{"formula": "orthorhombic NiCuZn₂", "sg": "#47", "case": "-2.4% biaxial strain in the (010) plane", "xc": "PET-OMat-S (machine-learned potential)", "remark": "without LO-TO splitting", "highest Γ-point phonon frequency [cm^-1]": 233}
{"formula": "orthorhombic ordered Sn₀.₅Ge₀.₂₅Si₀.₂₅", "sg": "#25", "xc": "GFN1-xTB (tight binding)", "remark": "without LO-TO splitting", "highest Γ-point phonon frequency [cm^-1]": 345}
{"formula": "trigonal ordered Si₀.₅Ge₀.₅", "sg": "#156", "xc": "AM05", "remark": "without LO-TO splitting", "highest Γ-point phonon frequency [cm^-1]": 473, "experiment": "Si0.5Ge0.5 (diamond-type random alloy, Fd-3m): highest zone-centre phonon 490 cm⁻¹ (film, 300 K, Raman scattering)"}
{"formula": "anatase titanium dioxide", "sg": "#141", "case": "+2.4% uniaxial strain along [001], other dimensions held", "xc": "GFN1-xTB (tight binding)", "remark": "without LO-TO splitting", "highest Γ-point phonon frequency [cm^-1]": 525, "experiment": "unstrained TiO2 (anatase, I41/amd): highest zone-centre phonon 639 cm⁻¹ (powder, Raman)"}
{"formula": "Sn3N4", "sg": "P31c", "xc": "PET-OMAD-S (machine-learned potential)", "remark": "without LO-TO splitting", "highest Γ-point phonon frequency [cm^-1]": 759}
{"formula": "EuGe2-type strontium digermanide", "xc": "PBE", "remark": "without LO-TO splitting", "highest Γ-point phonon frequency [cm^-1]": 211}
{"formula": "monoclinic In₆AlN₇", "sg": "#12", "xc": "SevenNet-l3i5 (machine-learned potential)", "remark": "without LO-TO splitting", "highest Γ-point phonon frequency [cm^-1]": 563}
{"formula": "InGa2As2Sb", "sg": "I-4m2", "xc": "PBEsol", "remark": "without LO-TO splitting", "highest Γ-point phonon frequency [cm^-1]": 238}
{"formula": "zinc blende indium antimonide", "xc": "PBEsol", "remark": "without LO-TO splitting", "highest Γ-point phonon frequency [cm^-1]": 172, "experiment": "highest zone-centre phonon 184.8 cm⁻¹"}
{"formula": "trigonal ordered Cd₀.₅Zn₀.₅O", "sg": "#156", "case": "+2.4% biaxial strain in the (0001) plane, other dimensions held", "xc": "PBEsol", "remark": "without LO-TO splitting", "highest Γ-point phonon frequency [cm^-1]": 499}
{"formula": "cubic Sr₃PCl₃", "sg": "#221", "case": "on the lattice of Ca3PCl3", "xc": "PBEsol", "remark": "without LO-TO splitting", "highest Γ-point phonon frequency [cm^-1]": 290}
{"formula": "hexagonal LaAl₃C₃", "sg": "#194", "xc": "PET-MAD-S 1.6 (machine-learned potential)", "remark": "without LO-TO splitting", "highest Γ-point phonon frequency [cm^-1]": 772}
{"formula": "orthorhombic CdZnSeTe", "sg": "#25", "case": "-2.4% biaxial strain in the (100) plane, other dimensions held", "xc": "PBE", "remark": "without LO-TO splitting", "highest Γ-point phonon frequency [cm^-1]": 189}
{"formula": "rhombohedral copper gallium oxide", "sg": "#160", "xc": "SevenNet-l3i5 (machine-learned potential)", "remark": "without LO-TO splitting", "highest Γ-point phonon frequency [cm^-1]": 564, "experiment": "CuGaO2 (rhombohedral delafossite, R-3m): highest zone-centre phonon 729 cm⁻¹ (Raman spectroscopy)"}
{"formula": "2H-WSe2", "sg": "P63/mmc", "case": "-0.75% biaxial strain in the (0001) plane", "xc": "rev-vdW-DF2", "remark": "without LO-TO splitting", "highest Γ-point phonon frequency [cm^-1]": 302, "experiment": "unstrained WSe2 (P63/mmc): highest zone-centre phonon 310 cm⁻¹ (resonant Raman scattering)"}
{"formula": "tetragonal germanium diselenide", "sg": "#122", "case": "+4.5% uniaxial strain along [001]", "xc": "PBEsol", "remark": "without LO-TO splitting", "highest Γ-point phonon frequency [cm^-1]": 279}
{"formula": "wurtzite zinc sulfide", "case": "-2.4% biaxial strain in the (0001) plane", "xc": "PBEsol", "remark": "without LO-TO splitting", "highest Γ-point phonon frequency [cm^-1]": 346, "experiment": "unstrained ZnS (F-43m): highest zone-centre phonon 277.5 cm⁻¹ (16 K, Raman scattering)"}
{"formula": "BaSrZr2O6", "sg": "Fm-3m", "xc": "SevenNet-0 (machine-learned potential)", "remark": "without LO-TO splitting", "highest Γ-point phonon frequency [cm^-1]": 804}
{"formula": "hexagonal Nb₄CrC₂N₃", "sg": "#187", "xc": "PET-OMat-S (machine-learned potential)", "remark": "without LO-TO splitting", "highest Γ-point phonon frequency [cm^-1]": 676}
{"formula": "zinc blende boron nitride", "case": "at 1.5 GPa", "xc": "r²SCAN+D3(BJ)", "remark": "without LO-TO splitting", "highest Γ-point phonon frequency [cm^-1]": 1057, "experiment": "BN (zinc blende (cubic), F-43m) at ambient pressure: highest zone-centre phonon 1056 cm⁻¹ (Raman scattering)"}
{"formula": "GeSi5C6", "sg": "P3m1", "case": "-1.5% biaxial strain in the (0001) plane", "xc": "GFN1-xTB (tight binding)", "remark": "without LO-TO splitting", "highest Γ-point phonon frequency [cm^-1]": 785}
{"formula": "monoclinic Co₂GeWO₇", "sg": "#8", "xc": "PET-OMat-S (machine-learned potential)", "remark": "without LO-TO splitting", "highest Γ-point phonon frequency [cm^-1]": 935}
{"formula": "antifluorite lithium telluride", "xc": "vdW-DF-C09", "remark": "without LO-TO splitting", "highest Γ-point phonon frequency [cm^-1]": 319}
{"formula": "cubic barium chloride", "sg": "#225", "case": "+0.5% uniaxial strain along [001]", "xc": "LDA", "remark": "without LO-TO splitting", "highest Γ-point phonon frequency [cm^-1]": 175}
{"formula": "monoclinic PtPdMg₂", "sg": "#12", "xc": "PET-OMAD-S (machine-learned potential)", "remark": "without LO-TO splitting", "highest Γ-point phonon frequency [cm^-1]": 357}
{"formula": "rock salt magnesium selenide", "sg": "#225", "case": "+1.5% uniaxial strain along [110]", "xc": "PBE", "remark": "without LO-TO splitting", "highest Γ-point phonon frequency [cm^-1]": 181}
{"formula": "tetragonal Sb₂Se₈I", "sg": "#97", "xc": "PET-OMat-S (machine-learned potential)", "remark": "without LO-TO splitting", "highest Γ-point phonon frequency [cm^-1]": 168}
{"formula": "argutite (germanium dioxide)", "xc": "rigid-ion Morse (force field)", "remark": "without LO-TO splitting", "highest Γ-point phonon frequency [cm^-1]": 975, "experiment": "highest zone-centre phonon 870 cm⁻¹ (rutile, single crystal, B2g, Raman)"}
{"formula": "rhombohedral sodium thioantimonite", "sg": "#161", "xc": "PET-OMAD-S (machine-learned potential)", "remark": "without LO-TO splitting", "highest Γ-point phonon frequency [cm^-1]": 326, "experiment": "Na3SbS3 (P213): highest zone-centre phonon 334 cm⁻¹ (powder, FT-Raman)"}
{"formula": "C", "sg": "R-3m", "xc": "rVV10", "remark": "without LO-TO splitting", "highest Γ-point phonon frequency [cm^-1]": 1563, "experiment": "C (diamond, Fd-3m): highest zone-centre phonon 1332 cm⁻¹ (single crystal, Raman)"}
{"formula": "NbP", "sg": "I41md", "case": "+1% biaxial strain in the (001) plane", "xc": "PBE", "remark": "without LO-TO splitting", "highest Γ-point phonon frequency [cm^-1]": 380, "experiment": "unstrained NbP (I41md): highest zone-centre phonon 391 cm⁻¹ (single crystal, Raman at room temperature)"}
{"formula": "trigonal Hf₂ZrC₂N", "sg": "#156", "xc": "PET-MAD-S 1.6 (machine-learned potential)", "remark": "without LO-TO splitting", "highest Γ-point phonon frequency [cm^-1]": 635}